First-principles data

Task: estimate the Boltzmann equation in r²SCAN result for NaAgV2O4F4 in P2/c, no. 13.
Answer: ratio of coherence conductivity κ_c to total lattice thermal conductivity κ_L at 300 K (BTE with the r2SCAN functional) 26.00 %, ratio of largest to smallest principal lattice thermal conductivity at 300 K from the phonon Boltzmann equation at the r²SCAN level 2.53, κ_lat along the lowest-conductivity axis (T = 300 K, BTE, r²SCAN) 0.98 W m-1 K-1, r2SCAN BTE mode-averaged phonon linewidth normalized by frequency at 300 K 4.20 % and average lattice thermal conductivity at 300 K (r2SCAN) 1.5 W m-1 K-1

Task: estimate the Boltzmann equation in r²SCAN result for Mg2CdZnS4 in I-42m, no. 121.
Answer: ratio of coherence conductivity κ_c to total lattice thermal conductivity κ_L at 300 K (BTE with the r2SCAN functional) 1.32 %, ratio of largest to smallest principal lattice thermal conductivity at 300 K from the phonon Boltzmann equation at the r²SCAN level 1.35, lowest directional κ_L at 300 K (r2SCAN) 8.10 W m-1 K-1, r2SCAN BTE mode-averaged phonon linewidth normalized by frequency at 300 K 1.16 % and directionally averaged lattice thermal conductivity κ_L at 300 K from the r2SCAN phonon BTE 9.93 W m-1 K-1

Q: What does Boltzmann equation in r²SCAN+rVV10 give for CdZnTe2 in I-42d?
A: The ratio of coherence conductivity κ_c to total lattice thermal conductivity κ_L at 300 K (BTE with the r2SCAN functional) is 2.06 %, the ratio of largest to smallest principal lattice thermal conductivity at 300 K from the phonon Boltzmann equation at the r²SCAN level is 1.09, the κ_lat along the lowest-conductivity axis (T = 300 K, BTE, r²SCAN) is 5.08 W m-1 K-1, the r2SCAN BTE mode-averaged phonon linewidth normalized by frequency at 300 K is 1.50 % and the mean phonon thermal conductivity κ_ph at 300 K calculated using r2SCAN with van der Waals corrections is 5.38 W m-1 K-1.
As measured, Cd0.5Zn0.5Te (alloy, F-43m) has a thermal conductivity of 2.473 W/(m K) (295 K, photopyroelectric diffusivity and effusivity).

Q: What does Boltzmann equation in r²SCAN+rVV10 give for defect chalcopyrite ZnGa2Se4 in I-4?
A: The ratio of coherence conductivity κ_c to total lattice thermal conductivity κ_L at 300 K (BTE with the r2SCAN functional) is 0.67 %, the ratio of largest to smallest principal lattice thermal conductivity at 300 K from the phonon Boltzmann equation at the r²SCAN level is 1.30, the κ_lat along the lowest-conductivity axis (T = 300 K, BTE, r²SCAN) is 7.82 W m-1 K-1, the r2SCAN BTE mode-averaged phonon linewidth normalized by frequency at 300 K is 0.69 %, the directionally averaged lattice thermal conductivity κ_L at 300 K from the r2SCAN phonon BTE is 8.60 W m-1 K-1 and the direction-averaged lattice thermal conductivity κ_L for 20 nm grains at 300 K from dispersion-corrected r2SCAN is 2.083 W m-1 K-1.

Q: What does Boltzmann equation in r²SCAN give for TiMoN2 in Pmmn?
A: The ratio of coherence conductivity κ_c to total lattice thermal conductivity κ_L at 300 K (BTE with the r2SCAN functional) is 0.00 % and the r2SCAN BTE mode-averaged phonon linewidth normalized by frequency at 300 K is 0.30 %.

Q: What does Boltzmann equation in r²SCAN give for La3ZnCrS7 in P63, no. 173?
A: The ratio of coherence conductivity κ_c to total lattice thermal conductivity κ_L at 300 K (BTE with the r2SCAN functional) is 9.94 % and the r2SCAN average phonon linewidth-to-frequency ratio at 300 K is 1.8 %.

Q: What does Boltzmann equation in r²SCAN give for MgHg2CdS4 in I-42m, no. 121?
A: The ratio of coherence conductivity κ_c to total lattice thermal conductivity κ_L at 300 K (BTE with the r2SCAN functional) is 11.54 %, the ratio of largest to smallest principal lattice thermal conductivity at 300 K from the phonon Boltzmann equation at the r²SCAN level is 1.81, the lowest directional κ_L at 300 K (r2SCAN) is 0.69 W m-1 K-1, the r2SCAN BTE mode-averaged phonon linewidth normalized by frequency at 300 K is 3.45 % and the directionally averaged lattice thermal conductivity κ_L at 300 K from the r2SCAN phonon BTE is 1.06 W m-1 K-1.

Task: estimate the Boltzmann equation in r²SCAN result for Th2C2Te in C2/c, no. 15.
Answer: ratio of coherence conductivity κ_c to total lattice thermal conductivity κ_L at 300 K (BTE with the r2SCAN functional) 1.00 % and r2SCAN average phonon linewidth-to-frequency ratio at 300 K 0.7 %

Task: estimate the Boltzmann equation in r²SCAN result for CaPo (calcium polonide) in Fm-3m, no. 225.
Answer: ratio of coherence conductivity κ_c to total lattice thermal conductivity κ_L at 300 K (BTE with the r2SCAN functional) 0.65 %, ratio of largest to smallest principal lattice thermal conductivity at 300 K from the phonon Boltzmann equation at the r²SCAN level 1.00, κ_lat along the lowest-conductivity axis (T = 300 K, BTE, r²SCAN) 8.04 W m-1 K-1, r2SCAN BTE mode-averaged phonon linewidth normalized by frequency at 300 K 2.23 %, directionally averaged lattice thermal conductivity κ_L at 300 K from the r2SCAN phonon BTE 8.04 W m-1 K-1 and mean phonon thermal conductivity κ_ph at 300 K and 50 nm grain size calculated with the r2SCAN functional 3.4 W m-1 K-1

Q: What does Boltzmann equation in r²SCAN give for KSnSb in P63mc?
A: The ratio of coherence conductivity κ_c to total lattice thermal conductivity κ_L at 300 K (BTE with the r2SCAN functional) is 2.73 %, the ratio of largest to smallest principal lattice thermal conductivity at 300 K from the phonon Boltzmann equation at the r²SCAN level is 1.96, the κ_lat along the lowest-conductivity axis (T = 300 K, BTE, r²SCAN) is 1.36 W m-1 K-1, the r2SCAN BTE mode-averaged phonon linewidth normalized by frequency at 300 K is 2.23 % and the directionally averaged lattice thermal conductivity κ_L at 300 K from the r2SCAN phonon BTE is 2.23 W m-1 K-1.

Q: What does Boltzmann equation in r²SCAN+D4 give for SiSb in C2/m, no. 12?
A: The ratio of coherence conductivity κ_c to total lattice thermal conductivity κ_L at 300 K (BTE with the r2SCAN functional) is 0.00 %, the directionally averaged lattice thermal conductivity κ_L at 300 K from the r2SCAN phonon BTE is 12.33 W m-1 K-1, the mean relative phonon linewidth at 300 K (dispersion-corrected r2SCAN) is 0.4 %, the κ_lat along the lowest-conductivity axis (T = 300 K, BTE, r²SCAN) is 1.83 W m-1 K-1 and the maximum-to-minimum directional phonon thermal conductivity ratio at 300 K from vdW-corrected r²SCAN is 13.6.

Q: What does Boltzmann equation in r²SCAN+rVV10 give for HgGa4Sb4Te in R3m?
A: The ratio of coherence conductivity κ_c to total lattice thermal conductivity κ_L at 300 K (BTE with the r2SCAN functional) is 3.00 %, the κ_lat along the lowest-conductivity axis (T = 300 K, BTE, r²SCAN) is 1.02 W m-1 K-1, the r2SCAN BTE mode-averaged phonon linewidth normalized by frequency at 300 K is 2.80 % and the directionally averaged lattice thermal conductivity κ_L at 300 K from the r2SCAN phonon BTE is 3.12 W m-1 K-1.